Computed values

[SevenNet-0 (machine-learned potential)] SnGe3Te4 (space group R-3m): elastic constant C44 = 55.08 GPa, Poisson's ratio (Hill average) = 0.249, longitudinal speed of sound in a polycrystal = 3.857 km/s, transverse speed of sound in a polycrystal = 2.229 km/s, elastic Debye temperature = 241.3 K [measured: Ge0.75Sn0.25Te (alloy, R3m): longitudinal speed of sound 3 km/s (resonant ultrasound spectroscopy), transverse speed of sound 1.6 km/s (resonant ultrasound spectroscopy); SnGe3Te4 (alloy, R3m): Poisson's ratio 0.29 (resonant ultrasound spectroscopy at room temperature)]
[GGA-PBEsol] orthorhombic Sc2MnCuIn4 (space group Amm2): density of states within about 0.2 eV of the Fermi level = 0.700 states/eV per atom, spin polarisation near the Fermi level = -46.40 %, largest spin moment on one atom = 2.823 μB
[r²SCAN] rhombohedral Rh3Pt2 (space group R-3m): density = 16.09 g/cm³, mean distance to the nearest neighbour = 2.687 Å, lattice constant a = 2.726 Å, lattice constant c = 33.62 Å, mean distance from the Pt site to its 12 nearest neighbours = 2.766 Å
[r²SCAN+D3(BJ)] trigonal VPt3Se4Te4 (space group P3m1), spins ferromagnetic: volume = 23.0 Å³ per atom
[r²SCAN+rVV10] triclinic Mg2V2O7, -1% uniaxial strain along [010] (remark: doubtful: the cell isn't fully relaxed): hole mass (harmonic mean over directions) = 2.500 m_e, energy relative to the unstrained cell = 0.458 meV/atom, uniaxial stress, positive in tension = -1.020 GPa
[r²SCAN] rhombohedral Ni2AuSn4 (space group R-3m), at 8 GPa: change in volume = -6.425 %
[HSE06] monoclinic Nb2Se3 (space group P21/m), +1.2% biaxial strain in the (100) plane: volume = 20.5 Å³ per atom [measured: unstrained Nb2Se3 (P21/m): volume 20.02 Å³/atom (diffraction)]
[r²SCAN] Hg7Se6Te (space group R3m), at 1 GPa: lattice constant a = 4.390 Å, lattice constant c = 75.28 Å, density = 7.953 g/cm³, mean distance to the nearest neighbour = 2.672 Å, shortest distance from Se to its first shell of neighbours = 2.638 Å, longest distance from Se to its first shell of neighbours = 2.680 Å
[r²SCAN] tetragonal BaCaMo2O8 (space group I-4): energy of formation = -2.77 eV per atom
[SevenNet-0 (machine-learned potential)] cubic Li2CdSi (space group Fm-3m): elastic constant C11 = 36.12 GPa, elastic constant C12 = 43.25 GPa, elastic constant C44 = 37.00 GPa
[EAM (force field)] tetragonal NiCu4Al2 (space group I4mm) (remark: doubtful: it relaxed to a cell whose proportions differ from the given one's by over 8%): elastic constant C11 = 75.16 GPa, elastic constant C12 = 105.3 GPa, elastic constant C13 = 80.69 GPa, elastic constant C33 = 91.68 GPa, elastic constant C44 = 34.91 GPa
[N12] hexagonal LiBa2CuSb2 (space group P-6m2): energy of formation = -0.67 eV per atom
[r²SCAN] orthorhombic La4Ru3Cu (space group Pmm2): density of states within about 0.2 eV of the Fermi level = 0.496 states/eV per atom
[HSE06] CdHgSe2 (space group Fd-3m): calculated band gap = 0.00 eV
[r²SCAN] In2O (space group Imma): energy of formation = -0.59 eV per atom
[optB88-vdW] cubic InTi4NiSe8 (space group F-43m), on the lattice of InCr4NiSe8: density of states within about 0.4 eV of the Fermi level = 0.619 states/eV per atom, spin polarisation near the Fermi level = 26.02 %, largest spin moment on one atom = 0.385 μB